Simulation summary

Q: What does r²SCAN give for UZr₂C₃ (P3̄m1, #164)?
A: The maximum local magnetic moment is 0.93 Bohr magnetons, the μ_0M_s is 0.00 T, the absolute spin polarisation at the Fermi level is 0.00 % and the FM stabilisation energy against the most favourable competing order is -15 meV per magnetic atom.

Q: What does r2SCAN+U give for Cu₃VO₄ (Pnma, #62)?
A: The net magnetization is 0.00 μB/atom.

Task: estimate the r²SCAN result for the (0001) surface plane of K₂Mo₉N₁₂ (P3̄1m, #162).
Answer: surface formation energy 0.49 J m-2

Q: What does r2SCAN+rVV10 give for Bi₃SbS₆ (P2₁/m, #11)?
A: The shear modulus G is 19 GPa and the E-modulus is 48 GPa.

Q: What does r²SCAN give for Fe₃Ge₄As₃ (Im3̄m, #229)?
A: The computed minimum direct band gap is 0.68 eV.

Task: estimate the r2SCAN+U result for α-Cs₂MoO₄ (Pnma, #62).
Answer: E_form -2.21 eV per atom
Experiment gives it a formation enthalpy of -1514 kJ/mol, or -2.242 eV/atom (298.15 K, solution calorimetry).

Q: What does GGA-PBEsol give for Ti₃Cd₂B₄ (P3̄m1, #164)?
A: The E_form is -0.77 eV per atom.

Q: What does GGA-PBEsol give for the (101) surface plane of TiTaAl₂ (I4/mmm, #139)?
A: The workfunction is 3.82 eV.

Task: estimate the r²SCAN result for a dilute O solute in Sc₇Ta₂N₇ (I4/mmm, #139).
Answer: enthalpy of solution of O substituting for N -7.07 eV, ΔH_sol(O on N site) at saturation -0.06 eV and ΔV per O-for-N substitution -1.8 Å^3

Q: What does r²SCAN give for Ni3Te (Cmcm)?
A: The shear modulus G is 34 GPa and the E-modulus is 95 GPa.

Task: estimate the LDA result for GeSiO4 (C2/c) (compare: mixture).
Answer: DFT-LDA atomic volume 11.86 Å^3/atom and E_form calculated within the LDA -2.480 eV per atom

Q: What does r²SCAN give for Ti₄Cu₁₅O (P3̄, #147)?
A: The computed bandgap is 0.00 eV.

Task: estimate the r2SCAN+rVV10 result for CaMg₂₆O₂₇ (Fm3̄m, #225).
Answer: E_form -3.02 eV per atom

Q: What does G0W0 from r2SCAN give for ScAl3C3 (P63/mmc) (start: r²SCAN)?
A: The minimum direct band gap Eg (G0W0 on r2SCAN) is 2.46 eV and the minimum direct gap minus fundamental gap from G0W0 on top of r2SCAN is 1.48 eV.

Task: estimate the r²SCAN result for MoBSb (C2/m).
Answer: E_form -0.12 eV per atom

Task: estimate the r²SCAN result for Sc₂InO (Cmcm, #63).
Answer: ρ 5.24 g/cm^3, decomposition energy (negative if stable) 31 meV per atom, atomisation energy per atom 5.21 eV per atom and N(EF) 0.41 per eV per atom

Task: estimate the r²SCAN result for Sm(CN₂)Cl (P2₁/m, #11) (remark: 4f moments left out).
Answer: net magnetization 0.00 μB/atom

Task: estimate the r2SCAN with the RPA's correction result for a neutral Zn vacancy defect in MgZn₇O₈ (Cm, #8).
Answer: RPA-corrected zinc vacancy formation energy 7.26 eV

Q: What does r2SCAN+rVV10 give for the (112̄0) surface plane of Mg₄ON₂ (R3m, #160)?
A: The E_vac − E_VBM is 4.24 eV.

Q: What does HSE give for CuMg₄V₃O₁₂ (I4̄2d, #122)?
A: The computed minimum direct band gap is 2.62 eV.

Q: What does r²SCAN give for the (201) surface plane of Pt₃GeO₈ (C2/m, #12)?
A: The workfunction is 6.97 eV.

Q: What does PBEsol against the same mixture relaxed again give for MgHf₄Nb₆Sn₄C₈ (P2/m, #10) (compare: mixture)?
A: The PBEsol decomposition energy ΔE_decomp (compound minus competing-phase mixture) is 17 meV per atom.

Task: estimate the r²SCAN result for the (100) surface of BaCH4 (Pnma).
Answer: E_vac − E_VBM 5.08 eV

Task: estimate the r²SCAN result for LuSc₄RhPd₃Cu (P4/nmm, #129).
Answer: bulk modulus B 113 GPa